compound	symmetry	system	method	remark	result	measured
luberoite (Pt$_{5}$Se$_{4}$)	-	-3% equibiaxial strain in (001)	r2SCAN meta-GGA	-	largest Pt–ligand distance in the first coordination shell 2.690 Å; strain perpendicular to the (001) plane 3.064 %	-
Si2GeSn	R3m	+1.6% uniaxial strain along [1-100]	DFT (PBEsol)	-	average volume per atom 24.4 Å^3/atom	-
stannite-type copper cadmium tin sulfide	-	-2.4% equibiaxial strain in (001)	r2SCAN meta-GGA	-	energy difference ΔE with respect to the unstrained lattice 6.231 meV per atom; direction-averaged in-plane stress σ$_{ip}$ (positive for tension) -1.928 GPa	-
Ga$_{2}$TeSe	P$\bar{6}$m2, no. 187	-3% equibiaxial strain in (0001)	HSE06@PBE	-	computed energy band gap 1.04 eV	GaTe0.5Se0.5 (alloy, monoclinic, C2/m): band gap 1.8 eV (nanostructure, photoluminescence)
Sr$_{2}$HfZrO$_{6}$	P4/mmm, no. 123	6 GPa	PET-OMat-S (machine-learned potential)	-	modulus of rigidity (Hill average) 100.3 GPa; VRH-averaged elastic modulus E 254.4 GPa; single-crystal elastic constant C11 309.6 GPa; single-crystal elastic constant C12 151.9 GPa; single-crystal elastic constant C13 87.40 GPa; single-crystal elastic constant C33 374.3 GPa	-
K$_{2}$PdC$_{2}$	P$\bar{3}$m1, no. 164	-	DFT (PBEsol)	-	calculated density 2.953 g/cm³; mean NN distance 2.098 Å; a-axis lattice constant 5.092 Å; lattice parameter c 5.226 Å; K-site bond length averaged over the 3 nearest neighbours 2.984 Å	a = 5.076 Å (4 K, neutron powder diffraction)
Ga$_{5}$Al$_{3}$P$_{3}$As$_{5}$	P3m1, no. 156	-	DFT-LDA	-	E$_{f}$ -0.40 eV/atom	-
ScSn$_{3}$Ge$_{4}$	Pm$\bar{3}$m, no. 221	-	DFT-LDA	-	modulus of rigidity (Hill average) 14.81 GPa; VRH-averaged elastic modulus E 41.52 GPa; single-crystal elastic constant C11 133.9 GPa; single-crystal elastic constant C12 38.08 GPa; single-crystal elastic constant C44 4.84 GPa	-
Cs$_{2}$FeGaS$_{4}$	C2, no. 5	+1.5% equibiaxial strain in (001)	DFT-LDA	doubtful	electron effective mass m* 3.26 m0	-
Mg$_{2}$Zn$_{3}$O$_{5}$	Imm2, no. 44	-0.75% equibiaxial strain in (001)	DFT (PBEsol)	-	electron effective mass m* 0.24 m0	-
WMoO6	P4/mmm	-	DFT (PBEsol)	doubtful	near-Fermi-level density of states (DOS, window half-width ≈ 0.2 eV) 0.086 states/eV per atom	-
SnGeBi$_{2}$Te$_{5}$	R3m, no. 160	-1% equibiaxial strain in (0001)	rev-vdW-DF2	-	strain perpendicular to the (0001) plane 0.902 %	-
HfVS4	C2/m	spins ferromagnetic	DFT (PBE)	-	near-Fermi-level density of states (DOS, window half-width ≈ 0.4 eV) 0.478 states/eV per atom; spin polarization P close to the Fermi level 75.27 %; maximum site-projected spin moment 1.318 μB	-
Sb$_{4}$S$_{3}$Te$_{3}$	C2/m, no. 12	-1% equibiaxial strain in (001)	r²SCAN+D3(BJ)	-	largest Te–ligand distance in the first coordination shell 3.084 Å; strain perpendicular to the (001) plane 0.648 %	-
In$_{2}$PAs	P3m1, no. 156	-	PET-OMat-S+D3(BJ) (machine-learned potential)	-	average volume per atom 27.0 Å^3/atom	-
MgV$_{6}$Ge$_{6}$	P6/mmm, no. 191	-	DFT (PBE)	-	E$_{f}$ -0.25 eV/atom	-
Al$_{2}$PSb	R3m, no. 160	+1.2% shear, axes [1$\bar{1}$00] and [11$\bar{2}$0]	DFT (PBE)	-	mean NN distance 2.465 Å; shortest P–neighbor distance in the first coordination shell 2.387 Å; largest P–ligand distance in the first coordination shell 2.496 Å	-
manganese orthotellurate (Mn$_{3}$TeO$_{6}$)	R$\bar{3}$, no. 148	-	mBJ	not the ground state	total magnetic moment per atom 1.50 μB per atom	-
SnSiGe$_{2}$O$_{8}$	P2/m, no. 10	+2.25% shear, axes [001] and [010]	PBEsol+D3(BJ)	doubtful: the differences between the cells may be largely numerical noise or rounding	electron effective mass m* 0.24 m0	-
Ti$_{2}$Ni	Fd$\bar{3}$m, no. 227	uniaxial [001] strain of +1.2%	MEAM (force field)	-	energy difference ΔE with respect to the unstrained lattice 0.844 meV per atom; uniaxial stress (tension positive) 1.469 GPa	-
Ga$_{2}$AlP$_{2}$Sb	Imm2, no. 44	-	DFT (PBEsol)	without LO-TO splitting	maximum zone-center phonon frequency (no LO-TO splitting) 407 1/cm	-
L12 Pt$_{3}$Ga	-	-	DFT (PBEsol)	-	calculated density 18.44 g/cm³; mean NN distance 2.753 Å; a-axis lattice constant 3.893 Å; Pt-site bond length averaged over the 12 nearest neighbours 2.753 Å	a = 3.892 Å (γ', AuCu3 type)
wurtzite GaN	P63mc	-1.5% biaxial strain in the (0001) plane	PET-OMat-S (machine-learned potential)	-	average volume per atom 11.5 Å^3/atom	unstrained GaN (P63mc): volume 11.52 Å³/atom (diffraction)
SbGa$_{4}$PAs$_{4}$	Cm, no. 8	-	SevenNet-l3i5+D3(BJ) (machine-learned potential)	-	lowest ω$_{opt}$(Γ) (< 0 if imaginary) -26.77 1/cm	-
HfPb$_{5}$C$_{3}$Ge$_{3}$	P3m1, no. 156	-	PET-OMat-S (machine-learned potential)	without LO-TO splitting	maximum zone-center phonon frequency (no LO-TO splitting) 512 1/cm	-
Mn2PtNi5	Pmmm	-	PET-OMat-S (machine-learned potential)	without LO-TO splitting	maximum zone-center phonon frequency (no LO-TO splitting) 273 1/cm	-
barium sulfide (BaS)	P6$_{3}$/mmc, no. 194	uniaxial [1$\bar{1}$00] strain of +2.4%	GW (G0W0 from PBEsol)	-	computed energy band gap 3.65 eV	unstrained BaS (Fm-3m): band gap 3.88 eV
K$_{4}$BeP$_{2}$	R$\bar{3}$m, no. 166	-	SevenNet-l3i5 (machine-learned potential)	-	E$_{f}$ -0.41 eV/atom	-
TiMoCoAl	Pmmm	+3% biaxial strain in the (010) plane	DFT (PBE)	-	average volume per atom 14.5 Å^3/atom	-
CuMnS$_{2}$	R$\bar{3}$m, no. 166	using the CuMnSe$_{2}$ cell parameters	DFT-LDA	-	total magnetic moment per atom 1.00 μB per atom	-
MgZnO$_{2}$	P4/mmm, no. 123	+2% axial strain along [100] at fixed cross-section	DFT-LDA	-	energy difference ΔE with respect to the unstrained lattice 3.493 meV per atom; uniaxial stress (tension positive) 6.369 GPa	-
lithium metaplumbate (Li$_{2}$PbO$_{3}$)	Cmc2$_{1}$, no. 36	-	DFT-LDA	-	computed energy band gap 1.07 eV	-